{"compound": "Sn3ZnTe4", "space_group": "R-3m", "method": "PET-MAD-S 1.6 (machine-learned potential)", "B_0 [GPa]": 41}
{"compound": "AgYIn2I6", "space_group": "R3", "method": "r2SCAN", "electron effective mass m* [mₑ]": 0.62}
{"compound": "Sc₂OS₂", "space_group": "P4/nmm, tetragonal", "method": "r2SCAN", "remark": "doubtful: it includes the strain energy of another functional's geometry", "E_form [eV atom⁻¹]": -2.7}
{"compound": "Zr₄CdC₃", "space_group": "P6₃/mmc, hexagonal", "method": "PBEsol", "calculated E_gap [eV]": 0.0}
{"compound": "ordered Ta₀.₈Nb₀.₂Se₂", "space_group": "Cm, monoclinic", "method": "r2SCAN", "remark": "doubtful: it includes the strain energy of another functional's geometry", "E_form [eV atom⁻¹]": -0.9}
{"compound": "LaCoGe", "space_group": "P4/nmm", "method": "mBEEF", "DOS within ~0.2 eV of E_F [states/eV per atom]": 0.607, "spin polarisation of the electronic states near the Fermi level [%]": -4.01, "maximum site-projected spin moment [μB]": 0.708}
{"compound": "TiRuO₃", "space_group": "R3̄m, rhombohedral", "method": "v2-sregTM", "net magnetization [Bohr magnetons per atom]": 0.0}
{"compound": "PtNb2Se6", "space_group": "C2/m", "system": "at 1 GPa", "method": "rev-vdW-DF2", "volume [Å3/atom]": 21}
{"compound": "TiNbNi₂Zn₂", "space_group": "P3̄m1, trigonal", "system": "biaxial ε_∥ = +0.75%, (0001) plane", "method": "r2SCAN", "volume [Å3/atom]": 14}
{"compound": "BeAg2GeTe3S", "space_group": "P1", "method": "r2SCAN", "volume [Å3/atom]": 26}
{"compound": "Mg2NiCu3", "space_group": "R-3m", "method": "HSE06", "DOS within ~0.2 eV of E_F [states/eV per atom]": 0.222}
{"compound": "TiCuAgF₈", "space_group": "P3m1, trigonal", "method": "r2SCAN", "calculated E_gap [eV]": 0.0}
{"compound": "InGa₅P₂Sb₄", "space_group": "P3m1, trigonal", "system": "biaxial ε_∥ = +0.75%, (0001) plane", "method": "PET-MAD-S 1.6+D3(BJ) (machine-learned potential)", "volume [Å3/atom]": 27}
{"compound": "sudburyite (PdSb)", "space_group": "P63/mmc", "method": "vdW-DF3-opt2", "volume [Å3/atom]": 21, "measured": "volume 20.10 Å³/atom (diffraction)"}
{"compound": "KHCl₂", "space_group": "R3̄m, rhombohedral", "system": "keeping the KHBr₂ lattice", "method": "PET-OMat-S+D3(BJ) (machine-learned potential)", "C44 [GPa]": 2.25, "VRH Poisson's ratio": 0.246, "v_L (polycrystal) [km s⁻¹]": 2.542, "v_t (polycrystal) [km s⁻¹]": 1.476, "Debye characteristic temperature from elastic data [K]": 147.8}
{"compound": "chalcopyrite magnesium silicon arsenide", "system": "biaxial ε_∥ = -4.5%, (100) plane", "method": "HLE17", "optical transition energy (median) [eV]": 4.793}
{"compound": "PbCoS₂", "space_group": "P4/nmm, tetragonal", "system": "ferromagnetic", "method": "HSEsol", "remark": "doubtful", "net magnetization [Bohr magnetons per atom]": 0.3}
{"compound": "Sr₂LaWO₆", "space_group": "C2/m, monoclinic", "method": "r2SCAN", "shortest W nearest-neighbour distance [Å]": 1.968, "distance from W to its farthest first-shell neighbor [Å]": 1.978}
{"compound": "L12 VPd₃", "system": "parallel spin configuration", "method": "PBEsol", "DOS within ~0.4 eV of E_F [states/eV per atom]": 1.002, "spin polarisation of the electronic states near the Fermi level [%]": 75.71, "maximum site-projected spin moment [μB]": 1.295}
{"compound": "Ga₂Al₄P₃Sb₃", "space_group": "P4̄m2, tetragonal", "system": "biaxial ε_∥ = -2.4%, (001) plane", "method": "r2SCAN", "orientationally averaged effective hole mass (harmonic average) [mₑ]": 0.218, "strain energy E_s [meV per atom]": 10.54, "avg. in-plane stress (+ = tension) [GPa]": -2.923}
{"compound": "Pd₃AuIn₅Sn₃", "space_group": "Cm, monoclinic", "method": "SevenNet-0 (machine-learned potential)", "volume [Å3/atom]": 23}
{"compound": "BaAg₂SiS₃Se", "space_group": "Cmm2, orthorhombic", "method": "mBJ", "electron effective mass m* [mₑ]": 0.31}
{"compound": "GaSF", "space_group": "P3m1", "method": "r2SCAN+D3(BJ)", "volume [Å3/atom]": 19}
{"compound": "MgMnSe₂", "space_group": "P4/mmm, tetragonal", "method": "r2SCAN", "remark": "not the ground state", "net magnetization [Bohr magnetons per atom]": 1.2}